Compound; Symmetry; System; Functional; Remark; Result; measured
LaZn2; Imma; at 6 GPa; r2SCAN; -; "longest distance from Zn to its first shell of neighbours 2.617 Å; change in volume -10.39 %"; -
Ta2WGe3; Cmcm; -; PBE; -; density of states within about 0.4 eV of the Fermi level 0.652 states/eV per atom; -
hexagonal lanthanum oxysulfide; P-3m1; -; PBEsol; -; hole mass (harmonic mean over directions) 1.548 m_e; -
CoCu; P-6m2; +2.25% biaxial strain in the (10-10) plane; PBEsol; -; volume 11.3 Å³/atom; -
zirconium diselenide (ZrSe2); -; two-dimensional structure; revPBE; -; ionization potential 5.60 eV; -
gamma-P3N5; Imm2; at 4 GPa; PBEsol; -; volume 9.0 Å³/atom; P3N5 (Imm2) at ambient pressure: volume = 9.25 Å³/atom (diffraction)
SrPbO2; R-3m; at 4 GPa; PBE; -; "shear modulus (Hill average) 49.60 GPa; Young's modulus (Hill average) 128.4 GPa; elastic constant C11 166.1 GPa; elastic constant C12 65.99 GPa; elastic constant C13 77.14 GPa"; -
cubic BTO; -; -0.8% uniaxial strain along [110]; GW (G₀W₀@PBE); -; calculated smallest direct gap 3.126 eV; unstrained BaTiO3 (Pm-3m): band gap = 3.41 eV (thermal gap from high-temperature equilibrium conductivity (above 600 C), conductivity minimum vs PO2)
Ga3In2Sb5; Imm2; -; PET-MAD-S 1.6 (machine-learned potential); -; formation energy -0.22 eV/atom; -
NiCoCu2In2; P-6m2; -; PET-OMat-S (machine-learned potential); -; elastic constant C44 9.98 GPa; -
GeSi5; I-4m2; -; r2SCAN; -; lowest optical phonon at the zone centre (negative if imaginary) 124.2 cm⁻¹; -
Mg2Hg2SeTe3; Fmm2; -; PET-OMAD-S (machine-learned potential); without LO-TO splitting; highest zone-center phonon 267 cm-1; -
MgCu3O4; P-43m; at 12 GPa; MS2; -; "density of states within about 0.2 eV of the Fermi level 0.513 states/eV per atom; spin polarisation near the Fermi level -85.32 %; largest spin moment on one atom 0.647 μB"; -
WMoS3Se; P3m1; -1.5% biaxial strain in the (0001) plane, other dimensions held; PBE+D3(BJ); -; "energy relative to the unstrained cell 7.264 meV/atom; mean in-plane stress, positive in tension -4.466 GPa"; -
rock-salt lithium chloride; Fm-3m; +2% biaxial strain in the (110) plane; LDA; without LO-TO splitting; highest zone-center phonon 222 cm-1; LiCl (Fm-3m): highest zone-centre phonon = 201 cm⁻¹ (film, far-infrared transmission)
ZrTi2Ta2N5; R3m; -; r2SCAN; -; density of states within about 0.2 eV of the Fermi level 0.410 states/eV per atom; -